According to r2SCAN meta-GGA, TiHfSe4 (Cmmm, No. 65) has a unit cell dimension a of 8.835 Å, a b of 8.921 Å, a cell length c of 3.707 Å, a theoretical density of 6.163 g/cm³ and a mean nearest-neighbor separation of 2.557 Å. At the GGA-PBEsol level, AuPd (R-3m, No. 166) shows a unit cell dimension a of 2.817 Å, a cell length c of 13.73 Å, a theoretical density of 16.02 g/cm³, a mean nearest-neighbor separation of 2.807 Å, a smallest first-neighbour distance of palladium of 2.807 Å and a longest center-to-vertex distance in the Pd coordination polyhedron of 2.817 Å. At the GGA-PBE level, Mg4SnGeSi2N8 (P1) (+0.75% uniaxial strain along [100]) shows a unit cell dimension a of 5.204 Å, a b of 5.537 Å, a cell length c of 6.652 Å, a theoretical density of 3.958 g/cm³, a mean nearest-neighbor separation of 1.880 Å and a smallest first-neighbour distance of tin of 2.034 Å. At the r2SCAN meta-GGA level, GeSi3O8 (C2) (-1% biaxial strain in the (001) plane) shows a unit cell dimension a of 6.997 Å, a b of 6.989 Å, a cell length c of 6.923 Å, a theoretical density of 2.795 g/cm³, a mean nearest-neighbor separation of 1.626 Å and a smallest first-neighbour distance of germanium of 1.738 Å. According to GGA-PBE, L21 Zn2AgAu has a unit cell dimension a of 6.363 Å, a theoretical density of 11.23 g/cm³ and a mean nearest-neighbor separation of 2.755 Å. When it is measured, a = 6.296 Å (diffraction). At the GGA-PBEsol level, Sr2ScNbO6 (Amm2) shows a unit cell dimension a of 8.058 Å, a b of 5.714 Å, a cell length c of 5.743 Å, a theoretical density of 5.138 g/cm³ and a mean nearest-neighbor separation of 2.090 Å. According to GGA-PBEsol, GaCuSSe (P3m1, No. 156) has a unit cell dimension a of 3.852 Å, a cell length c of 6.303 Å, a theoretical density of 5.009 g/cm³, a mean nearest-neighbor separation of 2.298 Å, a smallest first-neighbour distance of selenium of 2.341 Å and a longest center-to-vertex distance in the Se coordination polyhedron of 2.344 Å. At the GGA-PBE level, Ni2Hf3Si3 (Cmcm, No. 63) (ε_biax = -1% in the (001) plane) shows a unit cell dimension a of 3.810 Å, a b of 9.769 Å, a cell length c of 13.02 Å, a theoretical density of 10.10 g/cm³, a mean nearest-neighbor separation of 2.450 Å and a smallest first-neighbour distance of silicon of 2.266 Å. Experimentally, Ni2Hf3Si3 (Cmcm) has a = 3.831, b = 9.862, c = 13.003 Å (diffraction, on the paper's own axes). Experimentally, unstrained Ni2Hf3Si3 (orthorhombic, Cmcm) has a density of 9.97 g/cm³ (X-ray density, X-ray diffraction). According to GGA-PBEsol, Pb2Si (Imm2) (at 4 GPa) has a unit cell dimension a of 4.347 Å, a b of 13.23 Å, a cell length c of 6.346 Å, a theoretical density of 8.054 g/cm³, a mean nearest-neighbor separation of 2.655 Å and an average nearest-neighbor distance at the 4-coordinate Pb site of 2.757 Å. At the GGA-PBE level, platinum digermanide (PtGe2) (Pnnm, No. 58) shows a unit cell dimension a of 5.830 Å, a b of 6.267 Å, a cell length c of 2.991 Å, a theoretical density of 10.34 g/cm³, a mean nearest-neighbor separation of 2.533 Å and a smallest first-neighbour distance of germanium of 2.533 Å. Measurements on it find a = 5.779, b = 6.197, c = 2.914 Å (diffraction, on the paper's own axes). At the r2SCAN meta-GGA level, calcium carbonate (CaCO3) (Pnma, No. 62) (ε_biax = +1.6% in the (001) plane) shows a unit cell dimension a of 6.707 Å, a b of 8.653 Å, a cell length c of 4.331 Å, a theoretical density of 2.645 g/cm³, a mean nearest-neighbor separation of 1.507 Å and a smallest first-neighbour distance of oxygen of 1.283 Å. When CaCO3 (Pnma) is measured, a = 5.74, b = 4.961, c = 7.967 Å (diffraction, on the paper's own axes). When unstrained CaCO3 (aragonite, Pnma) is measured, the density is 2.94 g/cm³ (298 K). At the GGA-PBEsol level, Ir2Pb2O7 (Fd-3m) (-1% biaxial strain in the (111) plane) shows a unit cell dimension a of 10.22 Å, a theoretical density of 11.34 g/cm³, a mean nearest-neighbor separation of 2.045 Å, a smallest first-neighbour distance of lead of 2.211 Å, a longest center-to-vertex distance in the Pb coordination polyhedron of 2.219 Å and a strain along the (111) plane normal of 0.635 %. According to GGA-PBEsol, nickel (Ni) has a unit cell dimension a of 3.466 Å, a theoretical density of 9.366 g/cm³ and a mean nearest-neighbor separation of 2.451 Å. Measurements on it find a = 3.52 Å and a density of 8.9 g/cm³ (cubic, 293 K). According to r2SCAN meta-GGA, tetragonal palladium(II) sulfide has a unit cell dimension a of 6.473 Å, a cell length c of 6.634 Å, a theoretical density of 6.618 g/cm³, a mean nearest-neighbor separation of 2.335 Å, a smallest first-neighbour distance of sulfur of 2.326 Å and a longest center-to-vertex distance in the S coordination polyhedron of 2.362 Å. Experimentally, it has a = 6.443, c = 6.623 Å (tetragonal) and a density of 6.6 g/cm³ (tetragonal, 298.15 K). According to GGA-PBE, FeMnC2O6 (R-3, No. 148) (ε_biax = -1.5% in the (0001) plane) has a unit cell dimension a of 4.691 Å, a cell length c of 15.86 Å, a theoretical density of 3.805 g/cm³, a mean nearest-neighbor separation of 1.470 Å, a smallest first-neighbour distance of oxygen of 1.296 Å and a longest center-to-vertex distance in the O coordination polyhedron of 1.296 Å. According to DFT-LDA, Al6Cu2Ir (I4/mmm, No. 139) (3 GPa) has a unit cell dimension a of 4.022 Å, a cell length c of 17.12 Å, a theoretical density of 5.771 g/cm³, a mean nearest-neighbor separation of 2.458 Å and an average nearest-neighbor distance at the 8-coordinate Ir site of 2.488 Å.